We ran DFT (PBEsol) on cubic perovskite SrNbO3 (space group Pm-3m) (+1.6% biaxial strain in the (111) plane) and found that its volume is 13.2 Å³ per atom. Measurements on unstrained SrNbO3 (Pnma) find a volume of 13.07 Å³/atom (diffraction).
We ran r2SCAN+D3(BJ) on NbSn2SSe5 (space group P3m1, #156) (under 6 GPa pressure) and found that its calculated band gap is 0.00 eV.
We ran DFT (r2SCAN) on V6WFe (space group P4/mmm, #123) and found that its density of states within about 0.2 eV of the Fermi level is 0.989 states/eV per atom.
We ran DFT (r2SCAN) on TaV3Pt4 (space group Pmm2, #25) and found that its volume is 15.1 Å³ per atom.